DFT results

| formula | symmetry | case | measured | functional | remark | theoretical smallest direct gap [eV] |
|---|---|---|---|---|---|---|
| tetragonal lead titanate | - | -3.6% (001) biaxial strain, out-of-plane dimension fixed | - | PBE | doubtful: it relaxed to a cell whose proportions differ from the given one's by over 8% | 2.642 |
| aluminum nitride (AlN) | Pa3̄, #205 | - | AlN (F-43m): smallest direct gap = 5.93 eV (film, spectroscopic ellipsometry) | LDA | - | 2.248 |
| CsGeI₂Br | Pmmm, #47 | -1% axial strain in the [100] direction | - | PBEsol | - | 1.672 |
| In4Ga4SSe7 | P3m1 | at 2 GPa | - | GLLB-SC | - | 1.062 |
| SnSi₂C₃ | Imm2, #44 | - | - | PBE0 | - | 2.695 |
| Cs₂RbCl₃ | I4/mmm, #139 | - | - | PBEsol | - | 4.976 |
| Zn3As2 | P42/nmc | - | Zn3As2 (I41/acd): band gap = 1.0 eV | HSEsol | - | 0.543 |
| selenium (Se) | P3₁21, #152 | - | smallest direct gap = 1.95 eV (at an unstated temperature) | PBE+D3(BJ) | - | 0.504 |
| In2AlGaSe6 | P1 | - | - | mBJ | - | 1.681 |
| CdZnSeTe | P3m1, #156 | +3% (101̄0) biaxial strain, out-of-plane dimension fixed | - | HSE06 | - | 1.251 |
| CaZnO₂ | P3m1, #156 | - | - | GW (G₀W₀@PBE) | - | 3.039 |
| Li₂SbNbO₆ | R3, #146 | - | - | HSEsol | - | 4.745 |
| rock-salt lithium chloride | Fm3̄m, #225 | at 4.5 GPa | LiCl (Fm-3m) at ambient pressure: band gap = 9.33 eV | PBE0 | - | 9.246 |
| Sc₂InGaO₆ | P6̄m2, #187 | - | - | HSEsol | - | 4.133 |
| BiTeF | P6₃mc, #186 | - | - | HSEsol | - | 1.878 |
| W₂MoS₃Se₃ | Cm, #8 | - | - | GFN1-xTB (tight binding) | - | 1.713 |